Calculated properties

| Compound | Space group | Method | Result | experiment |
|---|---|---|---|---|
| Zn2SeS | P-4m2 | DFT-PBEsol | elastic modulus C33 97.63 GPa; elastic modulus C44 42.69 GPa; ν (Hill average) 0.310; polycrystalline longitudinal sound velocity 4.828 km/s; transverse elastic wave velocity in the polycrystal 2.535 km/s; θ_D from the mean sound velocity 307.0 K | - |
| ZrRuPtSi2 | I-4m2, no. 119 | DFT-PBE | elastic modulus C33 342.2 GPa; elastic modulus C44 73.50 GPa; isotropically averaged Drude plasma energy 4.810 eV; in-plane Drude plasma frequency 4.201 eV; c-axis unscreened plasma energy 5.841 eV; ρ_0λ averaged over transport directions 13.29 10⁻¹⁶ Ω m² | - |
| ordered Sc0.5Al0.5N | P4/mmm, no. 123 | DFT-PBEsol | elastic modulus C33 404.9 GPa; elastic modulus C44 201.4 GPa; ν (Hill average) 0.190; polycrystalline longitudinal sound velocity 10.55 km/s; transverse elastic wave velocity in the polycrystal 6.528 km/s; θ_D from the mean sound velocity 996.5 K | - |
| ordered Cd0.5Zn0.5Te | P3m1, no. 156 | DFT-PBEsol | elastic modulus C33 87.30 GPa; elastic modulus C44 14.05 GPa | - |
| alpha-Zr | - | DFT-PBEsol | elastic modulus C33 172.8 GPa; elastic modulus C44 22.25 GPa; ν (Hill average) 0.357; polycrystalline longitudinal sound velocity 4.564 km/s; transverse elastic wave velocity in the polycrystal 2.151 km/s; θ_D from the mean sound velocity 255.3 K | C33 = 164.9 GPa (hexagonal, single crystal, 298 K), C44 = 32 GPa (hcp, single crystal, 298 K), Poisson's ratio = 0.33 (hcp, polycrystal, 97.6% purity, textured), longitudinal speed of sound = 4.65 km/s (polycrystal, 293 K), transverse speed of sound = 2.25 km/s (polycrystal, 293 K), Debye temperature = 290 K (compiled low-temperature limit) |
| NaYF4 | R-3m | DFT-PBE | elastic modulus C33 60.87 GPa; elastic modulus C44 24.00 GPa; ν (Hill average) 0.258; polycrystalline longitudinal sound velocity 4.912 km/s; transverse elastic wave velocity in the polycrystal 2.805 km/s; θ_D from the mean sound velocity 382.2 K | - |
| O3-LiCoO2 | - | DFT (r2SCAN) | elastic modulus C33 242.3 GPa; elastic modulus C44 67.40 GPa; ν (Hill average) 0.242; polycrystalline longitudinal sound velocity 7.666 km/s; transverse elastic wave velocity in the polycrystal 4.472 km/s; θ_D from the mean sound velocity 740.2 K | Poisson's ratio = 0.24 (pulse-echo ultrasound), longitudinal speed of sound = 6.961 km/s (polycrystal, 95% dense, ultrasonic pulse-echo), transverse speed of sound = 4.09 km/s (roughly, at 95% of full density, by pulse-echo ultrasound, on a textured polycrystal) |
| Ag3IBr2 | P-3m1, no. 164 | GFN1-xTB (tight binding) | elastic modulus C33 61.35 GPa; elastic modulus C44 16.48 GPa | - |